Calculated properties

1. BiTlS2 (R-3m, #166): LDA (remark: without LO-TO splitting) maximum zone-center phonon frequency (no LO-TO splitting) 242 1/cm
2. CdBrI, 2D sheet, +0.8% biaxial strain in its plane: PBE0@PBE calculated band-gap energy 4.33 eV
3. CaCu5-type LaCo5 (P6/mmm): LDA total magnetic moment per atom 1.08 μ_B/atom [observed: saturation moment per atom = 1.18 μB (CaCu5 type, 4.2 K)]
4. CoMnSe (F-43m, #216): revPBE average DOS within approximately ±0.2 eV of the Fermi level 0.557 states/eV per atom, average Fermi velocity 2.915 10⁵ m/s, spin polarisation near the Fermi level 99.27 %, maximum spin magnetic moment on a single atom 3.287 Bohr magnetons
5. SnHfSeS3, 2D sheet, -1.6% uniaxial strain in its plane, at right angles to a shortest lattice vector: HSE06 calculated smallest valence-to-conduction band gap at the same k-point 0.947 eV
6. Hg2SeTe (R3m, #160): AM05 volume 33.0 Å3/atom
7. NiHgPd2O4 (C2/m, #12): revTPSS (remark: doubtful: it includes the strain energy of another functional's geometry) heat of formation -0.28 eV atom⁻¹
8. GaB4P5 (Cm, #8): PBE+D3(BJ) heat of formation -0.35 eV atom⁻¹
9. Cd4S3Se (Pmm2, #25), +1.6% biaxial strain in the (001) plane, other dimensions held: PBE (remark: without LO-TO splitting) maximum zone-center phonon frequency (no LO-TO splitting) 260 1/cm
10. Ni3Zr2Hf (Amm2, #38): PBE longest Zr–neighbour distance in the first coordination sphere 2.765 Å
11. B1 CaS, -1.5% biaxial strain in the (001) plane: PBE theoretical density 2.641 g/cm3, average nearest-neighbour interatomic distance 2.811 Å, minimum first-shell distance around Ca 2.811 Å, longest Ca–neighbour distance in the first coordination sphere 2.870 Å, out-of-plane strain ε⊥ for the (001) orientation 0.582 % [observed: unstrained CaS (oldhamite, Fm-3m): density = 2.58 g/cm³ (298 K)]
12. GaInZn2O5 (P6_3/mmc, #194), +4.5% biaxial strain in the (0001) plane: PBE volume 12.9 Å3/atom
13. Al3InSb2As2 (Amm2, #38), on the lattice of GaAl3Sb2As2: PBEsol Voigt–Reuss–Hill shear modulus 29.56 GPa, VRH-averaged elastic modulus E 77.96 GPa, Poisson's ratio (Hill) 0.319, polycrystalline longitudinal sound velocity 4.855 km/s, isotropic aggregate VS 2.503 km/s
14. 4H-Ag (P6_3/mmc, #194): PBEsol theoretical density 10.75 g/cm3, average nearest-neighbour interatomic distance 2.863 Å, cell parameter a 2.872 Å, c-axis lattice parameter 9.335 Å, mean bond length between the Ag site and its 12 nearest neighbours 2.867 Å [observed: a = 2.886, c = 10 Å (diffraction); Ag (Fm-3m): density = 10.5 g/cm³ (bulk)]
15. NiSc (Pm-3m), +1.5% biaxial strain in the (001) plane: PBEsol average Fermi velocity 6.035 10⁵ m/s, energy relative to the unstrained structure 3.800 meV/atom, mean in-plane normal stress in the tension-positive convention 2.602 GPa
16. GeSiO4 (P2_1/c, #14), -1% uniaxial strain along [001]: rigid-ion Morse (force field) volume 8.8 Å3/atom
17. NiPt5Co10 (Pm, #6): PBEsol heat of formation -0.05 eV atom⁻¹
18. AlBN2 (Pmmn, #59): rev-vdW-DF2 cell parameter a 2.768 Å, b-axis lattice constant 5.425 Å, c-axis lattice parameter 5.052 Å, theoretical density 2.880 g/cm3, average nearest-neighbour interatomic distance 1.556 Å, minimum first-shell distance around B 1.456 Å
19. NbW3Se8 (Imm2), -2% biaxial strain in the (010) plane: PBE+D3(BJ) energy relative to the unstrained structure 12.07 meV/atom, mean in-plane normal stress in the tension-positive convention -4.866 GPa
20. GeO2 (P41212): PW91 (remark: doubtful: it includes the strain energy of another functional's geometry) energy relative to the Fd-3m phase -138.7 meV/atom
21. cubic perovskite HfSrO3, at 9 GPa: rSCAN average electron effective mass 0.46 m_e
22. AuCu3-type Sn3Y, -3.6% uniaxial strain along [111]: PBEsol volume 24.8 Å3/atom
23. Cu2Ni (Fm-3m, #225): RPBE heat of formation 0.53 eV atom⁻¹
24. AgCu2AuSn2 (I4mm): PBE average DOS within approximately ±0.2 eV of the Fermi level 0.314 states/eV per atom
25. cubic NaGeI3: TPSS heat of formation -0.67 eV atom⁻¹
26. Mg3SeTe2 (P3m1, #156): PBE+D3(BJ) heat of formation -0.92 eV atom⁻¹
27. β-Si3N4 (P63/m), +2.25% biaxial strain in the (11-20) plane: PBE+D3(BJ) hole effective mass mh* harmonically averaged over directions 0.987 m_e, energy relative to the unstrained structure 14.75 meV/atom, mean in-plane normal stress in the tension-positive convention 9.784 GPa
28. Zn3Mn (Cmmm, #65), on the lattice of MnCu3: PW91 average DOS within approximately ±0.2 eV of the Fermi level 0.586 states/eV per atom, average Fermi velocity 3.640 10⁵ m/s, spin polarisation near the Fermi level -13.48 %, maximum spin magnetic moment on a single atom 2.124 Bohr magnetons [observed: unstrained Zn3Mn (α): ordered moment = 2.5 μB (for Mn, neutron diffraction)]
29. VTi3Si8 (C222, #21), -1% biaxial strain in the (001) plane: CHGNet 0.3.0 (machine-learned potential) energy relative to the unstrained structure 2.041 meV/atom, mean in-plane normal stress in the tension-positive convention -2.370 GPa
30. Ga2YN3 (Cmcm, #63), on the lattice of YSc2N3: PBE lowest optical phonon frequency at Γ (imaginary shown as negative) -256.2 1/cm
31. PbMgS2 (I4/mcm): PBE (remark: without LO-TO splitting) maximum zone-center phonon frequency (no LO-TO splitting) 340 1/cm
32. PbCa3 (Pm-3m, #221): PBEsol calculated band-gap energy 0.00 eV